DFT results

* MgZnO2 (space group No. 115), +1.6% equibiaxial strain in (100): PBEsol Poisson's ratio ν_H in the Hill approximation 0.342, longitudinal sound speed in the polycrystalline material 6.555 km/s, polycrystalline transverse sound velocity 3.211 km/s, Debye temperature Θ_D from the average sound velocity 468.7 K
* α-titanium, at a pressure of 10 GPa: PBEsol density of states within about 0.2 eV of the Fermi energy 0.993 states/eV per atom, mean carrier speed at the Fermi energy 2.702 10⁵ m/s, Hill-averaged shear modulus G_H 45.95 GPa, Hill Young's modulus E_H 125.3 GPa, elastic modulus C11 215.3 GPa, elastic modulus C12 125.6 GPa; vs observed: Ti (P63/mmc) at ambient pressure: Young's modulus = 103 GPa (in compression); Ti (α (hcp), P63/mmc) at ambient pressure: C11 = 160 GPa (single crystal, 298 K); Ti (α, P63/mmc) at ambient pressure: shear modulus = 45.6 GPa; Ti (α, hexagonal close-packed, P63/mmc) at ambient pressure: C12 = 92 GPa (single crystal, 298 K, adiabatic)
* CaF2 (space group Fm-3m): PBEsol electron effective mass 0.55 m₀
* CaZn2P2 (space group No. 164), at a pressure of 5 GPa: HSE06@PBE computed band gap 1.51 eV
* carbon (C) (space group No. 227): PET-OMAD-S (machine-learned potential) average κ_L at 300 K 2040 W m⁻¹ K⁻¹, mean phonon thermal conductivity κ_ph at 300 K, excluding phonon-isotope scattering 2736 W m⁻¹ K⁻¹; vs observed: thermal conductivity = 2000 W/(m K) (diamond, 293 K)
* B11 TiAg (space group P4/nmm): PBE volume per atom 17.5 Å³ per atom; vs observed: TiAg (P4/mmm): volume = 17.17 Å³/atom (diffraction)
* ScAlN2 (space group No. 123), uniaxial strain ∥ [110]: -0.5%: PBEsol avg. transverse strain ε_T 0.120 %
* Ba2NCl (space group No. 166): PBEsol volume per atom 26.7 Å³ per atom
* Cu4I3Cl (space group No. 215): PBEsol volume per atom 24.3 Å³ per atom
* L12 YPt3 (space group No. 221): PET-OMAD-S (machine-learned potential) (remark: without LO-TO splitting) highest-frequency Γ mode without LO–TO splitting 200 cm⁻¹
* RbO3Br (space group No. 160), +1% equibiaxial strain in (0001): PET-OMAD-S (machine-learned potential) volume per atom 18.0 Å³ per atom
* InAlO3 (space group No. 160), -1% equibiaxial strain in (0001): PET-OMAD-S+D3(BJ) (machine-learned potential) volume per atom 10.6 Å³ per atom
* WRu2In (space group No. 225): PBEsol lowest optical-branch frequency at the BZ center (negative for an imaginary mode) 92.66 cm⁻¹
* antifluorite sodium selenide, at a pressure of 1 GPa: HSE06@PBE computed band gap 3.08 eV
* rock-salt calcium sulfide: PBEsol Hill-averaged shear modulus G_H 42.13 GPa, Hill Young's modulus E_H 103.0 GPa, elastic modulus C11 139.1 GPa, elastic modulus C12 23.12 GPa, elastic modulus C44 33.94 GPa
* wurtzite InN (space group P63mc), -2.4% biaxial strain in the (0001) plane, other dimensions held: PBEsol ΔE vs. the undeformed cell 19.05 meV atom⁻¹, average in-plane stress (tensile positive) -8.533 GPa
* Na (space group Im-3m), +0.5% biaxial strain in the (110) plane: PBE density of states within about 0.2 eV of the Fermi energy 0.457 states/eV per atom, mean carrier speed at the Fermi energy 10.73 10⁵ m/s, polarization-averaged intraband plasma energy 6.019 eV, bulk resistivity × MFP, directional mean 14.04 10⁻¹⁶ Ω m²; vs observed: unstrained Na (Im-3m): plasma energy = 5.7 eV (Drude fit to optical data)
* B1 strontium oxide: HSE06 computed minimum direct band gap 5.019 eV; vs observed: smallest direct gap = 5.79 eV (NaCl type, single crystal, 2 K, direct gap at X point)
* rutile tin dioxide, -1.5% equibiaxial strain in (001): mBJ m_h* (harmonic average over directions) 1.753 m₀
* MgCdTe2 (space group No. 156): HSE06@PBE computed band gap 2.10 eV
* β-lead fluoride: PBE Poisson's ratio ν_H in the Hill approximation 0.347, longitudinal sound speed in the polycrystalline material 3.589 km/s, polycrystalline transverse sound velocity 1.736 km/s, Debye temperature Θ_D from the average sound velocity 221.9 K; vs observed: Poisson's ratio = 0.33 (β), longitudinal speed of sound = 3.431 km/s (fluorite, single crystal, 300 K, Hill average of single-crystal constants, ultrasonic pulse), transverse speed of sound = 1.717 km/s (fluorite, 300 K, Hill average of single-crystal elastic constants, ultrasonic pulse), Debye temperature = 218.8 K (fluorite, 298 K, from elastic constants, from room-temperature elastic constants, Hill average, resonance)
* rock-salt magnesium sulfide (space group No. 225), under +3% shear between [110] and [001]: PBE ΔE vs. the undeformed cell 2.719 meV atom⁻¹, shear stress 1.625 GPa
* Cd2ZnTe3 (space group No. 119): PBE lowest optical-branch frequency at the BZ center (negative for an imaginary mode) 34.50 cm⁻¹
* D022 TiAl3 (space group I4/mmm), -1% uniaxial strain along [110]: MACE-MPA-0 (machine-learned potential) ΔE vs. the undeformed cell 1.443 meV atom⁻¹, uniaxial normal stress (compression negative) -3.015 GPa